Simulation summary

With DFT (r2SCAN), we obtain for YbPO4 (space group I41/amd) a heat of formation of -3.1 eV per atom. In experiments on it, the formation enthalpy is -1937 kJ/mol (powder, 298 K, oxide-melt drop solution calorimetry).